When GaAsO4 (P3121) is measured, the volume is 13.63 Å³/atom (293 K, diffraction). Calculations on tetragonal gallium arsenate (GaAsO4) in I-4 with r2SCAN+rVV10 yield an average volume per atom of 15.6 Å³ per atom.

Calculations on orthorhombic lanthanum yttrium telluride LaYTe3 in Pnma with r2SCAN+rVV10 yield an E_form of -1.79 eV per atom.

Calculations on a neutral selenium-site vacancy in tetragonal copper gallium aluminum selenide Cu2GaAlSe4 in I-4 (Se-rich) with r2SCAN+rVV10 yield an E_f of 3.15 eV.

With r2SCAN+rVV10, we obtain for tetragonal HKLaSb in P4/nmm an average volume per atom of 28.2 Å³ per atom.

Calculations on Br|Si3|H at −2% strain with 19.5×10¹² electrons per cm² with Quantum ESPRESSO (PBE, charged gate) yield a Stark shift of E_g of 30 meV, a gate voltage of 1.57 V and a capacitance-equivalent oxide thickness of 1.39 nm.

With r2SCAN meta-GGA, we obtain for a (331) slab of cubic intermetallic Y2NiIr in Fm-3m (non-spin-polarized) a surface energy σ of 1.38 J/m^2.

Calculations on triclinic As2CaF13Ta in P1 with r2SCAN meta-GGA yield an average volume per atom of 16.6 Å³ per atom.

With r2SCAN+rVV10, we obtain for trigonal AlBaHSi in P3m1 a D_calc of 3.83 g/cm³, an energy relative to the most stable decomposition products of -77 meV atom⁻¹ and an atomisation energy per atom of 3.84 eV per atom.

With our DFT code (r2SCAN), we obtain for magnesium-doped CuGaO2 with a dopant concentration of 10^19.6 cm⁻³, annealed at 450 °C after growth at 1100 °C, an anion share of 0.7, a copper share of 1 and a hydrogen partial pressure of 10^−1 bar (remark: hydrogen from H2 or its compound with the anion, whichever gives it the lower chemical potential) a log10 of the p-type carrier density in 1/cm³ of 20.14 and an acceptor level E_A of 0.452 eV.

With r2SCAN meta-GGA, we obtain for BaSc4Au4 in P4/nmm a total magnetic moment per atom of 0.05 μB/atom.

Calculations on monoclinic rubidium iodide RbI2 in P21/c with HSE06 hybrid DFT yield a calculated minimum vertical gap between the valence and conduction bands of 2.37 eV.

Calculations on GeHMe2(N1CCCC1), 210 °C with B3LYP-D3(BJ) yield an E_TS on oxide of -0.07 eV and a surface reaction energy on oxide of -0.49 eV.

Calculations on orthorhombic AsF5K2 in Cmcm with G0W0 from r2SCAN yield a minimum direct band gap E_g (G0W0 on r2SCAN) of 9.11 eV and an offset of the smallest direct gap above the band gap in G0W0 starting from r2SCAN of 0.15 eV.

With r2SCAN+rVV10, we obtain for tetragonal zirconium mercury hydride Zr2HgH2 in I4/mmm an average volume per atom of 13.9 Å³ per atom.

Calculations on Au3Ag/Au(111) at 150 °C and 100 Pa with RPBE yield a lowest second-layer exchange energy of -0.10 eV, a forward barrier of the O + H step of 0.76 eV and an E_a(OH + H) of 0.33 eV.

With r2SCAN+rVV10, we obtain for a (0001) slab of trigonal magnesium iodide (MgI2) in P-3m1 a surface energy σ of 0.09 J/m^2.

Calculations on N-doped (10^16.35 cm⁻³) ZnSe alloyed with 7% ZnS and grown at 1000 °C with an anion share of 0.18 with our DFT code (r2SCAN) (remark: in holes, at the solubility limit) yield a log10 of the doping limit in cm⁻³ of 18.06.

With DFT (PBE), we obtain for a (111) slab of cubic intermetallic LiPt2Al in Fm-3m a surface energy σ of 1.38 J/m^2.

Calculations on hexagonal yttrium nickel iodide Y2Ni2I in P63/mmc with r2SCAN meta-GGA (remark: the magnetic order is undecided) yield a max. atomic moment of 0.10 Bohr magnetons, a saturation magnetization of 0.01 T, an absolute value of the spin polarization at E_F of 24 % and an energetic preference for ferromagnetism over the lowest-lying alternative ordering of 1 meV per magnetic atom.

Calculations on the Os(0001) surface under +2% strain at 25 °C and 10000 Pa with our DFT code (PBE) yield a lowest second-layer exchange energy of 0.00 eV and an E_a(OH + H) of 0.86 eV.

As measured, CuAlSiTe4 (tetragonal) has a density of 4.86 g/cm³ (calculated from X-ray cell). With r2SCAN+rVV10, we obtain for CuAlSiTe4 in I-4 a D_calc of 5.24 g/cm³, an energy relative to the most stable decomposition products of 21 meV atom⁻¹ and an atomisation energy per atom of 3.49 eV per atom.

When SrMgF4 (Cmcm) is measured, the density is 3.9 g/cm³ (X-ray density, X-ray powder diffraction). Calculations on orthorhombic strontium magnesium fluoride (SrMgF4) in Cmc21 with r2SCAN meta-GGA yield a D_calc of 3.94 g/cm³, an energy relative to the most stable decomposition products of 18 meV atom⁻¹ and an atomisation energy per atom of 5.18 eV per atom.

With r2SCAN+rVV10, we obtain for tetragonal ordered Ba0.5Sr0.5F2 in P4/nmm an average volume per atom of 17.7 Å³ per atom.

With BEEF-vdW, we obtain for an interstitial hydrogen atom in cubic intermetallic SrPrAl4 in F-43m (remark: 4f moments left out) a binding energy E_b of one inserted H atom of -0.21 eV, a volume occupied by a single inserted H atom of 3.7 Å^3 and a change in total magnetic moment of the cell on adding one H atom of 0.00 Bohr magnetons.